At the GW (G₀W₀@PBE) level, Al₂PAs (space group P3m1, #156) shows a computed band gap E_g of 2.37 eV.
At the MACE-MPA-0 (machine-learned potential) level, RbCeOSe (space group Pmm2, #25) shows a formation energy from the elements of -1.97 eV per atom.
At the rev-vdW-DF2 level, SnGeBi₂Te₅ (space group R3m, #160) (strained +4.5% in shear between [11̄00] and [0001]) shows an average nearest-neighbor distance of 3.022 angstrom, a minimum first-shell distance around Te of 2.859 angstrom and a first-shell Te bond distance (max.) of 3.411 angstrom.
According to MACE-MPA-0 (machine-learned potential), indium aluminum nitride (InAl₂N₃) (space group Cm, #8) ((010) plane strained biaxially by +2.4%) has a V/N of 12.6 Å^3/atom.
According to r2SCAN, rhenium boride (Re₃B) (space group Cmcm, #63) ((001) plane strained biaxially by -2.25%) (remark: doubtful) has a strain energy of 23.60 meV atom⁻¹.
At the GW (G₀W₀@PBE) level, TlInSeTe (space group Ima2) shows a computed lowest direct band-gap energy E_dir of 0.930 eV.
At the PBEsol+D3(BJ) level, Mg8S7Se (space group P3m1) (+1% uniaxial strain along [0001]) shows a computed band gap E_g of 2.58 eV.
According to LDA, tantalum silicide (TaSi) (space group Cmmm, #65) has a softest optical mode frequency at q = 0 (negative if unstable) of -94.55 cm⁻¹.
According to PET-OMAD-S+D3(BJ) (machine-learned potential), Sn₂Pt₂S₇Se (space group P3m1, #156) ((0001) plane strained biaxially by -1.5%) (remark: doubtful: it relaxed to a cell whose proportions differ from the given one's by over 8%) has a V/N of 18.5 Å^3/atom.
At the GFN1-xTB (tight binding) level, Sn (space group Fm3̄m, #225) shows a V/N of 20.1 Å^3/atom. Experiment gives Sn (I41/amd) a volume of 27.06 Å³/atom (298 K, diffraction).
According to SevenNet-0 (machine-learned potential), strontium hafnium tin oxide (Sr₂HfSnO₆) (space group I4/m, #87) ((001) plane strained biaxially by -0.5%) has a strain energy of 0.552 meV atom⁻¹ and a ⟨σ_∥⟩ (tension positive) of -1.286 GPa.
According to PBEsol, CsGaOSe (space group Pmm2, #25) (under an applied pressure of 2 GPa) has a V/N of 23.9 Å^3/atom.
At the PBEsol level, Cs₄Ge₃S₃ (space group Fmm2, #42) (under an applied pressure of 1 GPa) shows a computed band gap E_g of 0.00 eV.
According to PBEsol, SrMg2Pb (space group P4/mmm) (remark: without LO-TO splitting) has a top zone-centre optical mode of 194 cm⁻¹.
According to TPSS, zinc-blende GaSb has a V/N of 29.4 Å^3/atom.
According to PBEsol, a sheet of ZrS2 (on the lattice of TaS2) (remark: without LO-TO splitting) has a top zone-centre optical mode of 385 cm⁻¹.